{"compound": "InGa₂AlSb₄", "space_group": "#160", "system": "-1.5% biaxial strain in the (0001) plane", "method": "PBEsol", "atomic volume [Å³/atom]": 30}
{"compound": "BaSrCuO3", "space_group": "Imm2", "system": "+2% biaxial strain in the (001) plane", "method": "SevenNet-0+D3(BJ) (machine-learned potential)", "atomic volume [Å³/atom]": 16}
{"compound": "rhombohedral Sb", "space_group": "#166", "system": "-0.75% uniaxial strain along [1-100]", "experiment": "unstrained Sb (R-3m): volume = 30.21 Å³/atom (299 K, diffraction)", "method": "SevenNet-l3i5 (machine-learned potential)", "atomic volume [Å³/atom]": 32}
{"compound": "CoNiSi4", "space_group": "P4/mmm", "system": "at 3 GPa", "method": "LDA", "atomic volume [Å³/atom]": 12}
{"compound": "Al₅P₂As₃", "space_group": "#119", "system": "+2% uniaxial strain along [100]", "method": "GFN1-xTB (tight binding)", "atomic volume [Å³/atom]": 22}
{"compound": "InAl₂P₃", "space_group": "#156", "method": "PBE", "atomic volume [Å³/atom]": 23}
{"compound": "Ge3Sn", "space_group": "P-4m2", "system": "+2% biaxial strain in the (100) plane", "method": "PBE", "atomic volume [Å³/atom]": 28}
{"compound": "Ni3Cu3Al2", "space_group": "R-3m", "method": "PBE", "atomic volume [Å³/atom]": 12}
{"compound": "Ga₃AlO₆", "space_group": "#8", "system": "at 12 GPa", "method": "SevenNet-l3i5 (machine-learned potential)", "atomic volume [Å³/atom]": 10}
{"compound": "TiTaRu₂", "space_group": "#225", "method": "SCAN", "atomic volume [Å³/atom]": 15}
{"compound": "WMoO₆", "space_group": "#123", "method": "PBEsol", "atomic volume [Å³/atom]": 14}
{"compound": "Ga₄NPAs₂", "space_group": "#111", "system": "Imm2 order with 100% unlike pairs", "method": "GFN1-xTB (tight binding)", "atomic volume [Å³/atom]": 21}
{"compound": "AgCu₂Sn", "space_group": "#38", "system": "-1% biaxial strain in the (100) plane", "method": "SevenNet-0 (machine-learned potential)", "atomic volume [Å³/atom]": 16}
{"compound": "InNbS₄", "space_group": "#187", "system": "+2% uniaxial strain along [11-20]", "method": "optB88-vdW", "atomic volume [Å³/atom]": 22}
{"compound": "MoSi2-type Au₂Al", "method": "PET-OMat-S (machine-learned potential)", "atomic volume [Å³/atom]": 17}
{"compound": "WMoCo₆", "space_group": "#187", "system": "at 20 GPa", "method": "CHGNet 0.3.0 (machine-learned potential)", "atomic volume [Å³/atom]": 11}
{"compound": "diamond (C)", "system": "-0.75% biaxial strain in the (111) plane", "experiment": "unstrained C (Fd-3m): volume = 5.67 Å³/atom (diffraction)", "method": "PBE+D4", "atomic volume [Å³/atom]": 6}
{"compound": "TiSnS₄", "space_group": "#7", "system": "+2.4% biaxial strain in the (001) plane", "method": "LDA", "atomic volume [Å³/atom]": 19}
{"compound": "SnMoS₄", "space_group": "#156", "method": "rev-vdW-DF2", "atomic volume [Å³/atom]": 20}
{"compound": "GaAlSb₂", "space_group": "#115", "method": "PW91", "atomic volume [Å³/atom]": 30}
{"compound": "rutile NbO₂", "experiment": "NbO2 (I41/a): volume = 11.59 Å³/atom (diffraction)", "method": "PBE", "atomic volume [Å³/atom]": 12}
{"compound": "La₃YO₆", "space_group": "#156", "system": "-3% uniaxial strain along [1-100]", "method": "PBE", "atomic volume [Å³/atom]": 16}
{"compound": "Ta₂W₂Mo₃", "space_group": "#12", "method": "PBEsol", "atomic volume [Å³/atom]": 16}
{"compound": "WC-type MoP", "system": "-1% biaxial strain in the (0001) plane", "experiment": "unstrained MoP (P-6m2): volume = 14.35 Å³/atom (diffraction)", "method": "PBEsol", "atomic volume [Å³/atom]": 14}